Simulation summary

RbAuI<sub>3</sub> in C2/m by B3LYP (remark: it relaxed far from the starting structure) => formation energy -0.82 eV per atom
Ruddlesden-Popper distrontium titanate in I4/mmm, r2SCAN-D4 optimized structure by DFT-r2SCAN => electronic permittivity 4.55 [lab value: electronic permittivity 4.5 (powder, infrared reflectivity fit)]
chalcostibite copper antimony disulphide by r2SCANh => electronic permittivity 10.2
millerite (NiS) in R3m by B3LYP => volume 15.6 Å³ per atom [lab value: volume 14.02 Å³/atom (diffraction)]
CdCl2-type nickelous iodide by DFT-r2SCAN => computed least direct gap 1.39 eV [lab value: NiI2 (P-3m1): band gap 2.03 eV (film, 1 layer, 2 K, scanning tunnelling spectroscopy)]
KInSe2 in C2/c by vdW-DF3-opt2 (remark: it relaxed far from the starting structure) => lattice constant a 11.488 Å, lattice constant b 11.443 Å, lattice constant c 15.560 Å, cell angle β 99.80 degrees
monazite-type strontium selenate by LAK => formation energy -1.90 eV per atom [lab value: formation enthalpy -1143 kJ/mol (298 K)]
EuCdGeS<sub>4</sub> in Ama2, r²SCAN-relaxed geometry by DFT-HSE06 => computed least direct gap 2.11 eV [lab value: band gap 2.5 eV]
Cu6Sn5 in C2/c by BEEF-vdW => isotropic shear modulus 31.7 GPa, isotropic Young's modulus 82.7 GPa, isotropic Poisson's ratio 0.303, elastic constant C11 119 GPa, elastic constant C12 48.0 GPa, elastic constant C13 45.8 GPa [lab value: shear modulus 35.9 GPa (ultrasonic pulse-echo), Young's modulus 85.56 GPa (293 K, static compression test), Poisson's ratio 0.31 (ultrasonic pulse-echo)]
W in Im-3m by r2SCAN+D3 => elastic constant C33 570 GPa, elastic constant C44 158 GPa, elastic constant C66 158 GPa [lab value: C44 151 GPa (bcc, single crystal, 298 K)]
B2 nickel monoaluminide by r2SCAN+rVV10 => isotropic shear modulus 86.7 GPa, isotropic Young's modulus 224 GPa, isotropic Poisson's ratio 0.293, elastic constant C11 238 GPa, elastic constant C12 152 GPa, elastic constant C13 152 GPa [lab value: shear modulus 70 GPa (single crystal, aggregate average of measured single-crystal constants), Young's modulus 206 GPa (B2), Poisson's ratio 0.313 (298 K), C11 199 GPa, C12 143 GPa (B2, single crystal, 298 K)]
silver aluminum ditelluride in I-42d by r2SCAN+D3 => volume 30.2 Å³ per atom [lab value: volume 29.31 Å³/atom (diffraction)]
orpiment (arsenious sulfide) by DFT-HSE06 => lattice constant a 4.683 Å, lattice constant b 11.064 Å, lattice constant c 12.065 Å, cell angle β 112.49 degrees [lab value: a = 4.22, b = 9.57, c = 11.46 Å (monoclinic layered orpiment, powder XRD, on the paper's own axes)]
rock-salt ytterbium(II) telluride by HSE06+D3 => elastic constant C33 121 GPa, elastic constant C44 20.4 GPa, elastic constant C66 20.4 GPa
CaC2 in I4/mmm by revTPSS => lattice constant a 3.862 Å, lattice constant c 6.400 Å [lab value: a = 3.89, c = 6.38 Å]
hcp elemental erbium by r2SCAN+rVV10 => elastic constant C33 91.7 GPa, elastic constant C44 31.9 GPa, elastic constant C66 30.3 GPa [lab value: C33 85.54 GPa (hexagonal, single crystal, 298 K), C44 27.53 GPa (hcp, 300 K)]
Fe7C3 in Pnma by BLYP => elastic constant C33 349 GPa, elastic constant C44 91.2 GPa, elastic constant C66 29.4 GPa
rock-salt yttrium monoantimonide in Fm-3m by PBE0 => formation energy -1.40 eV per atom [lab value: formation enthalpy -249.3 kJ/mol (powder, high-temperature direct synthesis calorimetry)]
cobalt disulphide in Pa-3 by optB88-vdW => net magnetic moment 0.33 μB per atom [lab value: saturation moment per atom 0.31 μB]
bixbyite-type dithulium trisulfide by DFT-r2SCAN => volume 24.3 Å³ per atom [lab value: volume 24.35 Å³/atom (diffraction)]
lithium magnesium orthophosphate in Pnma by PBE+D3 => lattice constant a 10.127 Å, lattice constant b 5.895 Å, lattice constant c 4.685 Å [lab value: a = 10.147, b = 5.909, c = 4.692 Å (diffraction, on the paper's own axes)]
YGG (YGG) by r2SCAN0 => bulk modulus 188 GPa [lab value: bulk modulus 175 GPa (garnet, single crystal, from measured elastic constants, Brillouin scattering)]
C1b MnPtSn by BEEF-vdW, with its ensemble's spread => formation energy -0.35 eV per atom
tetragonal CsPb<sub>2</sub>Br<sub>5</sub>, after r2SCAN+rVV10 structural relaxation by G0W0 from HSE06 => computed band gap 4.99 eV [lab value: optical gap 3.26 eV (tetragonal, powder, UV-visible absorption spectroscopy)]
B2 TmCd by DFT-HSE06 => Debye temperature 216 K
lithium metagermanate in Cmc2<sub>1</sub> by BLYP (remark: the highest polar mode's) => TO phonon at Γ 745 cm⁻¹
HoNiSb in F-43m by r2SCAN+D3 => formation energy -1.03 eV per atom
OsO2 in P42/mnm by vdW-DF3-opt2 => volume 10.7 Å³ per atom [lab value: volume 10.75 Å³/atom (diffraction)]
CsErZnTe<sub>3</sub> in Cmcm by HSE06, corrected for spin-orbit coupling (remark: 4f levels left out) => computed least direct gap 1.91 eV [lab value: band gap 2.12 eV (orthorhombic, approximate)]
Cs<sub>2</sub>W<sub>3</sub>O<sub>9</sub>(TeO<sub>3</sub>) in P6<sub>3</sub> by DFT (LDA) => formation energy -2.32 eV per atom
rock-salt strontium monoselenide in Fm-3m, after r2SCAN+rVV10 structural relaxation by HISS => computed least direct gap 4.10 eV [lab value: smallest direct gap 4.47 eV (NaCl structure, 2 K, at X)]
CsCl-type TlI in Pm-3m by r2SCAN-L => lattice constant a 4.256 Å [lab value: a = 4.18 Å (CsCl type)]